Computed values

According to DFT (r2SCAN), NbFe2In [#225] (+2% (110) biaxial strain) has a lowest optical phonon at the zone centre (negative if imaginary) of 177.1 cm⁻¹.

At the PBEsol+SOC level, GdGaO3 [#167] (in the GdAlO3 lattice) shows a largest spin moment on one atom of 6.742 μB and a largest orbital moment on one atom, in size of 0.015 μB.

According to DFT (r2SCAN), ScTi2B6 [#191] (in the ScV2B6 lattice) has a density of states within about 0.2 eV of the Fermi level of 0.169 states/eV per atom.

At the r²SCAN+D3(BJ) level, Po3Se2S4 [#1] (remark: doubtful) shows an electron effective mass of 0.30 electron masses.

At the DFT (r2SCAN) level, LaThN2I [#11] shows a formation energy of -1.95 eV per atom.

At the DFT-PBEsol level, Sc2ZnAl3 [#166] (-0.75% (0001) biaxial strain) shows a volume of 17.1 Å³ per atom.

At the PET-OMAD-S (machine-learned potential) level, ordered Ga0.25Al0.75As0.25Sb0.75 [#38] (2 GPa) shows a volume of 26.5 Å³ per atom.

At the DFT-PBEsol level, NbS [#63] shows a density of 6.860 g/cm³, a mean distance to the nearest neighbour of 2.499 Å, a lattice constant a of 3.251 Å, a lattice constant b of 5.641 Å, a lattice constant c of 6.598 Å and a mean distance from the Nb site to its 6 nearest neighbours of 2.500 Å.

According to DFT-PBEsol, KFeO6Cl [#149] has an elastic constant C44 of 15.94 GPa, a largest spin moment on one atom of 1.568 μB, a Poisson's ratio (Hill average) of 0.285, a longitudinal speed of sound in a polycrystal of 5.908 km/s, a transverse speed of sound in a polycrystal of 3.242 km/s and an elastic Debye temperature of 461.0 K.

At the DFT (r2SCAN) level, CrVO4-type InVO4 (remark: without LO-TO splitting) shows a highest zone-center phonon of 943 cm⁻¹. As measured, it has a highest zone-centre phonon of 918 cm⁻¹ (Raman).

At the DFT (r2SCAN) level, Ba2LaTaO6 [#87] shows a volume of 16.2 Å³ per atom.

According to DFT (r2SCAN), TaVTi4Ga2 [I4/mmm] (+1% biaxial strain in the (001) plane) has a magnetic moment of 0.31 μB per atom.

At the HSE12s level, L12 MnNi3 [#221] (+2% [110] uniaxial strain) (remark: doubtful: the cell isn't fully relaxed) shows a magnetic moment of 1.81 μB per atom. Experiment gives unstrained MnNi3 (Cu3Au type (L1_2), Pm-3m) a saturation moment per atom of 1.02 μB.

At the DFT (LDA) level, cubic FeS2 (5 GPa) shows a volume of 12.1 Å³ per atom. Experimentally, FeS2 (Pa-3) at ambient pressure has a volume of 13.25 Å³/atom (295 K, diffraction).

At the vdW-DF3-opt2 level, Cs2AgRhCl6 [#164] shows a calculated smallest direct gap of 1.288 eV.

At the DFT-PBEsol level, Cd2PtAg [#47] shows a formation energy of -0.20 eV per atom.

At the r²SCAN+D3(BJ) level, CsKAuBi [#40] shows a formation energy of -0.50 eV per atom.

At the DFT (r2SCAN) level, Sc6Bi2SbS3 [#12] (-1.6% [010] uniaxial strain) (remark: without LO-TO splitting) shows a highest zone-center phonon of 302 cm⁻¹.

According to DFT-PBEsol, La3Y3In3Mg2Al [#44] has a bulk modulus of 54 GPa.

According to DFT (LDA), AgNCO [#11] (remark: doubtful: it relaxed to a cell whose proportions differ from the given one's by over 8%) has a formation energy of -0.32 eV per atom. Measurements on it find a formation enthalpy of -88.3 kJ/mol, or -0.229 eV/atom (298.15 K).

According to HISS, ordered Sn0.25Ge0.625Si0.125 [#156] (-3% [0001] uniaxial strain) has an energy relative to the unstrained cell of 11.65 meV/atom and a uniaxial stress, positive in tension of -5.275 GPa.

According to DFT-PBEsol, ordered In0.25Ga0.75P0.5As0.5 [#160] has a volume of 22.7 Å³ per atom.

At the DFT-PBEsol level, KRbS [#131] shows a formation energy of -1.06 eV per atom.

At the DFT-PBEsol level, MnSiAl [#131] shows a lowest optical phonon at the zone centre (negative if imaginary) of 126.6 cm⁻¹.

According to TPSS, AlZr2Ti [#123] has a density of states within about 0.2 eV of the Fermi level of 1.091 states/eV per atom and a mean Fermi velocity of 3.189 10⁵ m/s.

At the PET-OMat-S (machine-learned potential) level, Fe2Ni2Al [#166] shows a formation energy of -0.23 eV per atom.

At the PET-MAD-S 1.6 (machine-learned potential) level, SrGeTe2 [#166] shows a lowest optical phonon at the zone centre (negative if imaginary) of 53.80 cm⁻¹.

According to RPA@r²SCAN, BaSrSi [F-43m] has a formation energy of -0.38 eV per atom.

According to DFT (LDA), ordered In0.6Ga0.2Al0.2P [#8] has a formation energy of -0.33 eV per atom.

At the hybrid DFT (HSE06) level, SrLaAsS [#160] shows a calculated smallest direct gap of 1.610 eV.

At the DFT-PBEsol level, K2PbZnF6 [#225] shows a lowest optical phonon at the zone centre (negative if imaginary) of -95.71 cm⁻¹, a mean electronic relative permittivity of 2.615, a long-wavelength refractive index (mean over directions) of 1.617 and a birefringence (extraordinary less ordinary index) of 0.000.

According to HSE12s, Nb2Os [#164] (remark: without LO-TO splitting) has a highest zone-center phonon of 264 cm⁻¹.